First-principles data

## ordered Cd₀.₂Zn₀.₈O (I4/mmm)
HSE06+BSE results
589 nm refractive index with excitonic contributions included: 2.324

## ordered Mg₀.₅Zn₀.₅O (R3m), at 5 GPa
HSE06+BSE results
589 nm refractive index with excitonic contributions included: 1.988

## BaLa₂HfO₆ (R3)
HSE06+BSE results
589 nm refractive index with excitonic contributions included: 2.121

## MgGa₂SiN₄ (I4̄2m), at 9 GPa
G0W0+BSE results
589 nm refractive index with excitonic contributions included: 2.234

## CaTa2O6 (P4/mmm)
HSE06+BSE results
589 nm refractive index with excitonic contributions included: 2.294

## c-boron phosphide, -0.8% uniaxial strain along [001]
HSE06+BSE results
589 nm refractive index with excitonic contributions included: 3.222
measured: unstrained BP (F-43m): refractive index = 2.98 (single crystal, Brewster angle at 778 nm)

## SrCaSF₂ (P4/mmm), 2 + 2 superlattice
HSE06+BSE results
589 nm refractive index with excitonic contributions included: 2.122

## Ba₂BiTaO₆ (R3̄)
HSE06+BSE results
589 nm refractive index with excitonic contributions included: 2.452

## KSnFI₂ (P2₁/m)
G0W0+BSE results
589 nm refractive index with excitonic contributions included: 2.389

## hafnium germanate (P4̄2₁m)
HSE06+BSE results
589 nm refractive index with excitonic contributions included: 2.073

## AgScS₂ (P3m1)
HSE06+BSE results
589 nm refractive index with excitonic contributions included: 3.063

## AlSiCN (P3m1), -2.4% biaxial strain in the (0001) plane
HSE06+BSE results
589 nm refractive index with excitonic contributions included: 2.488

## calcium thioaluminate (I422)
G0W0+BSE results
589 nm refractive index with excitonic contributions included: 2.224

## C (Fd-3m), +1.2% biaxial strain in the (110) plane
HSE06+BSE results
589 nm refractive index with excitonic contributions included: 2.529
measured: unstrained C (diamond, Fd-3m): refractive index = 2.419 (at 589 nm, yellow light)

## zinc-blende gallium nitride (F4̄3m)
HSE06+BSE results
589 nm refractive index with excitonic contributions included: 2.561
measured: refractive index = 2.5 (zincblende, at 413 nm)

## SiH₃I (Pmn2₁), at 3 GPa
HSE06+BSE results
589 nm refractive index with excitonic contributions included: 2.228